Simulation summary

| Formula | Symmetry | Case | observed | Functional | Remark | Result |
|---|---|---|---|---|---|---|
| silver sulfide Ag8S | F-43m | - | - | GFN1-xTB (tight binding) | - | energy relative to the Immm structure 107.8 meV/atom |
| Si4GeC3 | Cm | uniaxially strained by +1.5% along [010] | - | GGA-PBE | - | volume 12.9 Å³/atom |
| Al2PAs | R3m | +1% biaxial strain parallel to (0001) | - | LDA | - | calculated smallest direct gap 2.095 eV |
| Pb2ZrTiO6 | Pmm2 | -1% biaxial strain in the (001) plane | - | HSE03 | - | calculated smallest direct gap 3.385 eV |
| cadmium nickel fluoride CdNiF4 | P4/mmm | - | - | MACE-MPA-0 (machine-learned potential) | not the ground state | highest zone-centre vibration of the computed cell 454.0 cm⁻¹ |
| Cr-Ni compound CrNi3 | R-3m | -2.4% biaxial strain parallel to (0001) | - | MEAM (force field) | - | volume 10.8 Å³/atom |
| valentinite (antimony(III) oxide) | - | +3% biaxial strain parallel to (001) | Sb2O3 (beta, orthorhombic valentinite, Pccn): a = 4.912, b = 12.47, c = 5.415 Å (300 K, powder neutron diffraction, on the paper's own axes); unstrained Sb2O3 (orthorhombic (valentinite), Pccn): density = 5.67 g/cm³ (298 K) | GGA-PBEsol | - | lattice constant a 5.051 Å; lattice constant b 12.63 Å; lattice constant c 5.365 Å; density 5.658 g/cm³; mean distance to the nearest neighbour 2.018 Å; shortest distance from Sb to its first shell of neighbours 2.006 Å |
| La2MnFeO6 | P4/mmm | - | - | vdW-DF-cx | - | calculated band gap 0.00 eV |
| yttrium chromium germanide YCrGe3 | P6_3/mmc | AFM, alternating (0001) planes | - | optB88-vdW | - | calculated band gap 0.00 eV |
| strontium titanium tin oxide Sr2TiSnO6 | Pmm2 | constrained to the Ba2TiSnO6 lattice | - | GGA-PBE | - | mean distance to the nearest neighbour 2.120 Å; mean distance from the Sr site to its 12 nearest neighbours 2.921 Å |
| distorted inverse spinel lithium copper vanadate | - | -4.5% biaxial strain parallel to (010) | LiCuVO4 (Imma): optical gap = 2.15 eV (single crystal, along b, ellipsometry on cooling) | GGA-PBEsol | - | calculated band gap 0.00 eV |
| barium strontium tin oxide BaSr2Sn3O9 | P4/mmm | - | - | HSE06@PBE | - | calculated smallest direct gap 3.641 eV |
| YInO2Se | P2/m | at 10 GPa | - | GGA-PBEsol | - | lattice constant a 4.397 Å; lattice constant b 3.353 Å; lattice constant c 5.894 Å; density 6.291 g/cm³; mean distance to the nearest neighbour 2.241 Å; mean distance from the Y site to its 2 nearest neighbours 2.103 Å |
| tungsten niobium carbide W3NbC4 | P4/mmm | - | - | GGA-PBE | - | formation energy 0.00 eV/atom |
| Cd2Sb2O5 | P-3m1 | - | - | LDA | doubtful: it includes the strain energy of another functional's geometry | formation energy -1.13 eV/atom |
| Ga2AlSb3 | I-4m2 | - | - | PET-OMAD-S+D3(BJ) (machine-learned potential) | - | shear modulus (Hill average) 27.25 GPa; Young's modulus (Hill average) 69.99 GPa; elastic constant C11 96.33 GPa; elastic constant C12 23.56 GPa; elastic constant C13 42.38 GPa; elastic constant C33 77.85 GPa |